RuCoAl2 (P4/mmm, tetragonal), (110) face, 6.2 Å thick film | DFT (PBEsol) | work function Φ 4.89 eV
InAl3Sb4 (Amm2), neutral Sb-on-Al antisite (site 2 of 2), 32-atom cell, from the pure elements | WC (remark: doubtful: it includes the strain energy of another functional's geometry) | ΔE_f 1.70 eV
MgScB4 (Pmmm, orthorhombic), In_Mg, 1-in-4 replacement | DFT (PBEsol) | substitution energy 1.88 eV
ZrTaW2Si8 (C222, orthorhombic) | DFT (PBE) | volume 14.7 Å3/atom
C1b MnAuSb, Fe_Mn, 1-in-8 replacement | DFT (PBEsol) (remark: not the ground state) | unit-cell parameter a 6.330 Å | ⟨d_NN⟩ (dopant site, 4-fold coordination) 2.759 Å | atomic volume change ΔΩ/Ω_0 -0.486 %
Pd2GeSi (P21/m, monoclinic) | DFT (PBE) | density of states within about 0.2 eV of the Fermi energy 0.282 states/eV per atom
Sr3SnTi2O9 (Cmmm) | DFT (PBE) (remark: doubtful: it includes the strain energy of another functional's geometry) | ΔE_f -2.80 eV/atom
lead(IV) sulfide (Ibam, orthorhombic), Al_Pb, 1-in-8 doping, with +1% equibiaxial strain parallel to (100) | DFT (PBE) | calculated HOMO-LUMO energy gap ΔE_HL 0.000 eV
TaWC (P3m1), B substituting for C, 1 in 9 | r2SCAN meta-GGA | substitution energy -0.06 eV
rock salt indium nitride, (001) face, 14.0 Å thick film | PET-OMAD-S (machine-learned potential) | surface formation energy 0.83 J/m^2
antimony(III) telluride (R-3m, rhombohedral), sheet, layer count 3 | PBE+D3(BJ) | electron affinity 4.27 eV
ZnCdHg2S3Se (Pmm2, orthorhombic) | DFT (PBE) | average distance from Zn to its 4 nearest neighbors 2.398 Å
HfSiC2 (R3m, rhombohedral), (11-20) face, 9.8 Å thick film | DFT (PBEsol) | calculated band gap E_g 0.79 eV
SiSn (F-43m, cubic) | GLLB-SC | calculated band gap E_g 0.89 eV
Sc2InN3 (P-3m1, trigonal) | DFT (PBE) | unit-cell parameter a 3.240 Å | c lattice constant 15.79 Å
In2SbAs (P-4m2, tetragonal) | DFT-LDA (remark: doubtful: it includes the strain energy of another functional's geometry) | formation energy referenced to the F-43m phases of InSb and InAs 21.32 meV per atom
2H-CuAlO2 (P63/mmc) | DFT (PBE) | unit-cell parameter a 2.882 Å | c lattice constant 11.41 Å [measured: a = 2.858, c = 11.293 Å (diffraction)]
β-AlGaO3, (100) face, 5.2 Å thick film | revPBE (remark: doubtful: it includes the strain energy of another functional's geometry) | surface formation energy 0.61 J/m^2
In5GaTe4Se2, sheet | PBE0@PBE | electron affinity 3.31 eV
fluorite-type lutetium dihydride (Fm-3m, cubic), (110) face, 5.3 Å thick film | DFT (PBE) (remark: doubtful: it includes the strain energy of another functional's geometry) | surface formation energy 1.24 J/m^2
alpha-iron, (110) face, 13.8 Å thick film | DFT-LDA | work function Φ 4.91 eV [measured: work function 5 eV (single crystal, (110) face, clean surface)]
Si3CGe2 (P3m1, trigonal), P_Ge (site 1 of 2), 1-in-8 replacement | DFT (PBEsol) | substitution energy -0.50 eV
sodium yttrium fluoride, (11-20) film, approximately 8 Å thick, {110} in cubic notation, with scandium replacing the outermost yttrium | DFT (PBE) | VBM depth below vacuum 8.13 eV
In3Ga4AlN8 (Pm), C substituting for N (site 4 of 8), 12.5% C | PBEsol+D3(BJ) (remark: doubtful) | cell spin magnetic moment 0.184 μ_B | largest local magnetic moment (spin contribution) 0.055 μ_B